First-principles data

When a TiNbN$_2$(11$\bar{2}$0) slab (space group P$\bar{6}$m2) (7.3 Å slab) is calculated with MACE-MPA-0 (machine-learned potential), the surface energy σ is 2.37 J/m².

When Ge$_2$Si (space group I$\bar{4}$m2) is calculated with SCAN, the calculated energy gap is 0.72 eV.

We ran AM05 on the (11-20) surface of PbGe (space group P3m1) (7.8 Å film) (remark: doubtful: it includes the strain energy of another functional's geometry) and found that its surface energy σ is 0.35 J/m².

We ran LDA on Mo$_3$CrN$_4$ (space group P$\bar{3}$m1) (remark: doubtful) and found that its calculated energy gap is 0.00 eV.

When a neutral Al monovacancy (VAl) (site 2 of 2) in ordered In$_{0.5}$AlGa$_{0.5}$S$_3$ (space group R3) (vs. pure elements, 30 atoms/cell) is calculated with LDA, the ΔE$_f$ is 5.97 eV.

We ran HSE06+D3(BJ)-ATM on a substitutional La impurity at the Ca site (LaCa) in CaFCl (space group P6$_3$/mmc) (1 out of 8) and found that its calculated maximum bandgap in the neighbourhood of the Fermi energy is 6.039 eV, its calculated energy gap between occupied and unoccupied states is 0.312 eV, its net spin magnetisation per cell is 1 μB and its max. atomic spin moment m$_s$ is 0.249 μB.

When a KInS$_2$(11$\bar{2}$0) slab (space group R$\bar{3}$m) (7.9 Å slab) is calculated with r2SCAN, the ionisation energy is 5.46 eV.

We ran PW91 on the (111) surface of vacancy-ordered double perovskite Rb2SnBr6 (space group Fm-3m) (12.3 Å film) and found that its ionisation energy is 6.28 eV.

When a Ga$_2$NAs(11$\bar{2}$0) slab (space group P3m1) (5.4 Å slab) is calculated with MACE-MPA-0 (machine-learned potential), the surface energy σ is 0.39 J/m².

When a neutral O interstitial in TiVO4 (space group Cmmm) (24-atom cell) is calculated with LDA, the maximum host-atom displacement Δr$_{max}$ is 0.434 Å.

When a rock-salt VC(001) slab (space group Fm$\bar{3}$m) (16.5 Å slab) is calculated with PBEsol, the surface energy σ is 1.51 J/m². In the lab, VC (Fm-3m) shows a mean surface energy of 1.35 J/m².

We ran PBEsol on Si substituting for Pb in Au2PbP2 (space group Cmcm) (1 in 6) and found that its lattice constant a is 3.205 Å, its unit cell dimension b is 11.34 Å, its lattice parameter c is 11.19 Å, its mean distance between the dopant and its 9 nearest neighbours is 3.049 Å and its lattice volume change on a per-atom basis is -1.361 %.

When a wurtzite CdSe(10$\bar{1}$0) slab (space group P6$_3$mc) (14.8 Å slab) is calculated with LAK, the ionisation energy is 5.92 eV. Experimentally, CdSe (wurtzite, P63mc) has an ionisation energy of 6.5 eV.

When the (100) surface of FeB-type TiSi (space group Pnma) (12.9 Å film) is calculated with PW91, the density of states N(E) averaged over approximately E$_F$ ± 0.2 eV is 0.505 states/eV per atom.

We ran PBEsol on GaAlCO (space group P3m1) and found that its lattice constant a is 3.280 Å and its lattice parameter c is 5.036 Å.

When a substitutional Cd impurity at the In site (CdIn) (site 2 of 3) in ordered In$_{0.75}$Ga$_{0.25}$Te (space group P3m1) (doped with 8.33% cadmium) is calculated with LDA (remark: doubtful), the net spin magnetisation per cell is 0.001 μB and the max. atomic spin moment m$_s$ is 0.000 μB.

We ran PBEsol on a substitutional Si impurity at the Ge site (SiGe) in CaGaGe (space group P6$_3$/mmc) (1 out of 12) and found that its density of states N(E) averaged over approximately E$_F$ ± 0.4 eV is 0.204 states/eV per atom.

We ran PBE on Sn2C3Si7 (space group Cm) and found that its mass per unit volume is 4.067 g/cm³, its average distance from each atom to its closest neighbor is 2.049 Å, its lattice constant a is 16.20 Å, its unit cell dimension b is 2.853 Å, its lattice parameter c is 11.46 Å and its β angle of the conventional unit cell is 133.6 degrees.

We ran PBEsol on the (0001) surface of Gd2O3 (space group R-3c) (7.5 Å film) and found that its magnetic moment is 2.80 μB/atom.

When TiVSi$_4$ (space group F222) is calculated with PBEsol, the lattice constant a is 4.652 Å, the unit cell dimension b is 8.038 Å, the lattice parameter c is 8.397 Å, the mass per unit volume is 4.467 g/cm³, the average distance from each atom to its closest neighbor is 2.483 Å and the mean interatomic distance between vanadium and its 10 nearest neighbouring atoms is 2.611 Å.

When Zr$_3$RhCu$_2$ (space group Cmmm) is calculated with PET-OMAD-S (machine-learned potential), the lowest zone-center optical phonon frequency (negative if imaginary) is 33.84 1/cm.

We ran r2SCAN on ordered Si$_{0.5}$Ge$_{0.25}$Sn$_{0.25}$ (space group Cm) and found that its volume is 24.1 Å^3/atom.

We ran PBE0@PBE on an ordered GaP$_{0.5}$As$_{0.5}$(11$\bar{2}$0) slab (space group P3m1) (7.8 Å slab) and found that its calculated energy gap is 2.86 eV. In the lab, bulk GaP0.5As0.5 (alloy, F-43m) shows a band gap of 2.0 eV (300 K).

When a B2 LaHg(110) slab (8.3 Å slab) is calculated with PBE, the work function φ is 3.17 eV.